## TaW4Mo (P-1)
r2SCAN results
volume per atom: 16 Å3/atom

## CdSn2As2 (R-3m)
rev-vdW-DF2 results
volume per atom: 25 Å3/atom

## CuAu2Zn (I-4m2)
HSEsol results
volume per atom: 15 Å3/atom

## KB₃S₅ (#1), -2.4% uniaxial strain parallel to [010]
r2SCAN results
volume per atom: 21 Å3/atom

## Mg3SnS4 (P4/mmm)
vdW-DF results
volume per atom: 21 Å3/atom

## HfIr₂Ga (#139), biaxially strained by -1.6% in the (001) plane
PBEsol results
volume per atom: 15 Å3/atom

## Gd₃ScO (#221), at 6 GPa
HISS results
remark: not the ground state
volume per atom: 23 Å3/atom

## Nb₃MoS₅Se₃ (#156)
GFN1-xTB (tight binding) results
remark: doubtful: it relaxed to a cell whose proportions differ from the given one's by over 8%
volume per atom: 17 Å3/atom

## IrN2 (P21/c), +0.75% uniaxial strain along [100]
HSE06 results
volume per atom: 9 Å3/atom

## FeRhCoSi (F-43m), +2% uniaxial strain along [001]
MACE-MPA-0 (machine-learned potential) results
volume per atom: 12 Å3/atom

## Hf₃ZrCN₃ (#221)
AM05 results
volume per atom: 12 Å3/atom

## LiPd₂H (#227)
MACE-MPA-0 (machine-learned potential) results
volume per atom: 16 Å3/atom

## CaSnO₃ (#148), biaxially strained by +1% in the (0001) plane
rigid-ion Morse (force field) results
volume per atom: 14 Å3/atom
lab value: unstrained CaSnO3 (R-3): volume = 13.29 Å³/atom (diffraction)

## MgScPdNi (#216)
vdW-DF-cx results
volume per atom: 16 Å3/atom

## SrPt2Au3 (P6/mmm)
r2SCAN+SOC results
volume per atom: 20 Å3/atom

## AlGaAsSb (Cc)
LDA results
volume per atom: 25 Å3/atom

## half-Heusler ScAuSn, at 4 GPa
AM05 results
volume per atom: 21 Å3/atom
lab value: ScAuSn (F-43m) at ambient pressure: volume = 22.04 Å³/atom (diffraction)

## ordered CaS₀.₅Te₀.₅ (#166)
PBEsol+D3(BJ) results
volume per atom: 26 Å3/atom

## γ-InSe (R3m), -3% uniaxial strain along [1-100]
rVV10 results
volume per atom: 30 Å3/atom

## Mg₂Rh₃In (#65)
HSE12s results
volume per atom: 15 Å3/atom

## MgPd₂Ga (#225)
LDA results
volume per atom: 14 Å3/atom

## Ta2AgPt5 (P4/mmm)
SevenNet-0 (machine-learned potential) results
volume per atom: 16 Å3/atom

## zincblende CdSe (#216)
r2SCAN results
volume per atom: 29 Å3/atom
lab value: CdSe (P63mc): volume = 28.05 Å³/atom (diffraction)

## Mg2Hf2AsP3 (Pm)
HSE06 results
volume per atom: 19 Å3/atom